| formula | symmetry | case | expt. | method | result |
|---|---|---|---|---|---|
| monoclinic CdZn₃Se₄ | No. 8 | at 12 GPa | - | PBE | hole mass (harmonic mean over directions) 0.297 m_e |
| MnFePd3Co3 | P2/m | - | - | PBEsol | volume 12.6 Å³ per atom |
| tetragonal CuInTe₂ | No. 122 | - | volume = 29.33 Å³/atom (diffraction) | r2SCAN | volume 30.3 Å³ per atom |
| NbW6 | C2/m | - | - | PBE | density of states within about 0.2 eV of the Fermi level 0.381 states/eV per atom |